DFT results

With PBEsol, we obtain for Li2Mg2CO in R3m a mean atomic volume of 11.3 Å^3/atom.
Calculations on Heusler Ni<sub>2</sub>CuSn (uniaxial [111] strain of -2.4%) with PBE yield a mean atomic volume of 13.3 Å^3/atom. Measurements on unstrained Ni2CuSn (Fm-3m) find a volume of 13.05 Å³/atom (diffraction).
Calculations on Pb7 S4 Se4 Sn1 in Cmmm, no. 65 (biaxially strained by -1% in the (100) plane) with PBEsol yield a maximum first-shell Pb–neighbour separation r<sub>max</sub> of 3.015 Å and a (100) out-of-plane strain of 0.738 %.
With r2SCAN, we obtain for Nb3 O8 W1 in P2/m, no. 10 (biaxially strained by +1% in the (001) plane) a maximum first-shell Nb–neighbour separation r<sub>max</sub> of 2.093 Å and a (001) out-of-plane strain of -1.230 %.